Calculated properties

compound & space group & case & functional & remark & hole mass (harmonic mean over directions) [m_e] & experiment \\
\hline
CaIn2SiO6 & Cc & - & PBEsol & doubtful & 2.467 & - \\
β-SnS & - & +1% biaxial strain in the (010) plane & mBJ & - & 0.174 & unstrained SnS (orthorhombic, Pnma): hole mass 0.95 m_e (density-of-states) \\
MgZn$_5$Se$_2$Te$_4$ & P3m1 & +1.2% biaxial strain in the (0001) plane & GLLB-SC & - & 0.318 & - \\
MgIn$_2$Se$_2$Te$_2$ & C2 & -2.4% biaxial strain in the (001) plane & OFR2 & - & 0.287 & - \\
C$_7$H$_7$NO$_3$Se & P$\bar{1}$ & - & r2SCAN+D3(BJ) & doubtful & 3.612 & - \\
Bi$_2$O$_2$Se & I4/mmm & -1.5% uniaxial strain along [100] & PBEsol+D3(BJ) & - & 0.454 & unstrained Bi2O2Se (I4/mmm): hole mass 0.3 m_e (single crystal, transverse, ARPES) \\
ordered In$_{0.5}$Al$_{0.5}$As$_{0.75}$Sb$_{0.25}$ & Fmm2 & - & PBEsol & - & 0.090 & - \\
ordered AlP$_{0.6}$As$_{0.4}$ & C2 & - & TASK & - & 0.362 & - \\
Ca$_2$ZnO$_3$ & P$\bar{3}$m1 & - & mBEEF & - & 1.023 & - \\
BaMgAg$_2$P$_2$O$_8$ & P$\bar{3}$ & - & PBEsol & doubtful & 1.647 & - \\
C$_5$H$_7$N$_{11}$O$_6$ & P$\bar{1}$ & at 2 GPa & TM & doubtful & 9.029 & - \\
Lu$_2$CCl$_2$ & R$\bar{3}$m & +2% uniaxial strain along [1-100], other dimensions held & r2SCAN+D3(BJ) & doubtful & 1.008 & - \\
ordered Na$_{0.8}$K$_{0.2}$I & R$\bar{3}$m & - & mBJ & - & 2.005 & - \\
CI$_2$Se$_4$ & Pna2$_1$ & at 4 GPa & vdW-DF3-opt1 & - & 1.552 & - \\
Ca2SiSe4 & P21/m & - & revTPSS & - & 0.543 & - \\
C$_{26}$H$_{26}$S$_2$ & P$\bar{1}$ & at 2 GPa & LDA & - & 1.383 & - \\
In$_2$Ga$_4$AlAs$_7$ & R3m & - & r2SCAN & - & 0.114 & - \\
BaSrSnS$_4$ & P2$_1$/m & - & MS1 & - & 0.754 & - \\
ordered Ga$_{0.625}$Al$_{0.375}$P$_{0.125}$Sb$_{0.875}$ & Pmm2 & - & AM05 & doubtful: the gap is so narrow that the bands may be inverted & 0.078 & - \\
Y$_3$TaSe$_7$ & Cmcm & - & r2SCAN & doubtful & 0.706 & - \\
CO$_2$ & C2/c & at 6 GPa & EV93 & - & 2.724 & - \\
Pb$_3$O$_4$ & Pbam & at 9 GPa & LDA & - & 0.295 & - \\
Zn2CdO3 & Cmc21 & - & LAK & - & 0.469 & - \\
Sb$_4$TeSe$_3$Cl$_4$ & P3m1 & -0.8% biaxial strain in the (0001) plane & r2SCAN+D3(BJ) & doubtful: two programs disagree under rVV10 & 1.216 & - \\